When bulk MoTe2 (P63/mmc) is measured, the smallest direct gap is 1.03 eV (room-temperature photoluminescence). Within GLLB-SC, a 2D form of 2H-molybdenum ditelluride (space group P6$_3$/mmc) (layer number N = 1) is found to have a calculated smallest direct gap of 1.613 eV.
Within PBEsol, the (010) surface plane of palladium nickel silicide (Pd$_4$Ni$_2$Si$_3$) (space group Amm2) (21.2-Å-thick slab) is found to have a mean distance to the nearest neighbour of 2.349 Å, a distance between the film's outermost nuclei of 19.98 Å and a shortest distance between two atoms of 2.271 Å.